Computed values

Crystal  Symmetry  System  Functional  Remark  Result  observed
half-Heusler MgNiSb  F-43m  -  r²SCAN+rVV10  -  incompressibility 96 GPa  -
InGeTe₃  R3̄  temperature: 300  Boltzmann equation in r²SCAN+rVV10  -  lattice thermal conductivity (κxx + κyy + κzz)/3 at 300 K (r2SCAN, BTE) 1.75 W m⁻¹ K⁻¹; smallest principal value of the lattice thermal conductivity tensor at 300 K from the Boltzmann transport equation with r²SCAN 0.72 W m⁻¹ K⁻¹; ratio of largest to smallest principal lattice thermal conductivity at 300 K from the phonon Boltzmann equation at the r²SCAN level 3.16; mean phonon Γ/ω at 300 K (r2SCAN BTE) 2.61 %; fraction of the phonon thermal conductivity carried by interband tunneling at 300 K (r2SCAN BTE) 5.82 %  thermal conductivity 0.75 W/(m K) (polycrystal, 95% dense, 295 K, laser flash)
Rb₈SnO₆  P6₃cm  -  r2SCAN  -  modulus of rigidity (G) 10 GPa; elastic modulus (E) 28 GPa  -
Bi6TiO8(PO4)2  C2  -  HSE06  -  calculated VBM–CBM gap 4.01 eV  -
CuTaO₃  C2/m  -  AMSET without the carriers' screening of phonons (r²SCAN's bands fitted to HSE06's, with spin-orbit coupling)  -  POP share of the total hole scattering rate at 300 K (pure crystal) 28 %; best-to-worst-axis S²σ ratio at 300 K from AMSET, at the hole concentration that maximises the best-axis S²σ 3.9; AMSET best-axis power factor S²σ at optimal hole doping at 300 K 2.0 μW/(cm K²); electrical conductivity σ computed with AMSET for 10¹⁹ cm⁻³ hole doping at 300 K 1 S/cm; hole mobility at p = 10¹⁹ cm⁻³ and 300 K (AMSET) 1 cm² V⁻¹ s⁻¹  -
Ca₂TiO₄  Pbam  -  HSE06  -  calculated VBM–CBM gap 4.33 eV  -
HgFe2O4  Fd-3m  temperature: 300  HSE06  without scattering by spins  largest eigenvalue of the κl tensor at 300 K (HSE06 + BTE) 3.86 W m⁻¹ K⁻¹; mean lattice contribution to the thermal conductivity at 300 K with all elements monoisotopic (Boltzmann equation, HSE06) 3.87 W m⁻¹ K⁻¹; κph(300 K) along a from HSE06 Boltzmann transport calculations 3.86 W m⁻¹ K⁻¹; BTE-calculated LTC along the b axis at 300 K using HSE06 3.86 W m⁻¹ K⁻¹; lattice thermal conductivity along the c axis at 300 K (BTE, HSE06) 3.86 W m⁻¹ K⁻¹  -
NbZn₂Ga  P4/mmm  -  r²SCAN+rVV10  -  modulus of rigidity (G) 92 GPa; elastic modulus (E) 229 GPa  -
MgMnTe₂  R3̄m  -  r2SCAN  -  modulus of rigidity (G) 33 GPa; elastic modulus (E) 83 GPa  -
Ca6HfO8  Fm-3m  -  Boltzmann equation in the hybrid HSE06  -  fractional contribution of the wave-like channel to κph at T = 600 K (BTE, HSE06 force constants) 14.59 %; lattice thermal conductivity anisotropy ratio κ_max/κ_min at 600 K (BTE, HSE06) 1.00; lattice thermal conductivity along the least conductive direction at 600 K (BTE, HSE06) 3.43 W m⁻¹ K⁻¹; average phonon linewidth as a percentage of frequency at 600 K from a BTE calculation at the HSE06 level 4.59 %; HSE06 lattice thermal conductivity κ_lat at 600 K, averaged over x, y and z 3.43 W m⁻¹ K⁻¹  -
Mo₂Be  I4/mcm  (101)-oriented surface  r2SCAN  -  workfunction 4.33 eV  -
Sr₆ScAl(BO₃)₆  R3̄  -  Slack's formula on r²SCAN's elastic constants  -  Slack-model lattice thermal conductivity κL at 300 K 4.1 W m⁻¹ K⁻¹  -
Er4Ni3Ir  Pmm2  -  r2SCAN  -  incompressibility 95 GPa  -
Ag2TeS2  C2/m  (11-2) surface  r²SCAN+rVV10  -  E_surf 0.29 J m-2  -
Y3HgS  Pnma  -  r2SCAN  -  r2SCAN electron-phonon resistivity at 300 K in the lowest-resistivity direction 43.37 μΩ-cm  -
Y₂AgS  R3̄m  -  r2SCAN  -  D_calc 5.55 g cm⁻³; formation energy ΔEcp relative to the most competing phases 90 meV/atom; cohesive energy Ec 4.72 eV atom⁻¹; D(EF) 0.61 per eV per atom  -
calcite-type indium borate  -  -  r²SCAN+rVV10  -  D_calc 5.54 g cm⁻³; formation energy ΔEcp relative to the most competing phases -93 meV/atom; cohesive energy Ec 5.84 eV atom⁻¹  -
ScAsO3  R3m  (10-11) surface  r2SCAN  -  E_surf 0.81 J m-2  -
Sc₃Mg₂Pd₃  P6₃/mcm  -  isotropic Eliashberg theory in PBEsol  -  superconducting Tc within the isotropic approximation to Eliashberg theory 1.3 K  -
NaB₆  Pm3̄m  wavelength: 1240, thickness: 10  r²SCAN, for the best-conducting or the mean polarisation  -  ħω_p of the lowest plasmon (most conductive polarisation or polarisation average) 2.26 eV  -
Sr₆Mg₂₃  Fm3̄m  -  r2SCAN  -  D_calc 2.18 g cm⁻³; formation energy ΔEcp relative to the most competing phases -4 meV/atom; cohesive energy Ec 1.81 eV atom⁻¹; D(EF) 0.64 per eV per atom  -
lanthanum stannate pyrochlore  -  temperature: 300  HSE06  -  lattice thermal conductivity along the c axis at 300 K (BTE, HSE06) 6.53 W m⁻¹ K⁻¹  -
Bi₂ScS₄Br  Pnma  (102)-oriented surface  r²SCAN+rVV10  -  E_surf 0.22 J m-2  -
Na₂ZnSiTe₄  I4̄2m  -  r2SCAN  -  net magnetic moment μ 0.00 Bohr magnetons per atom  -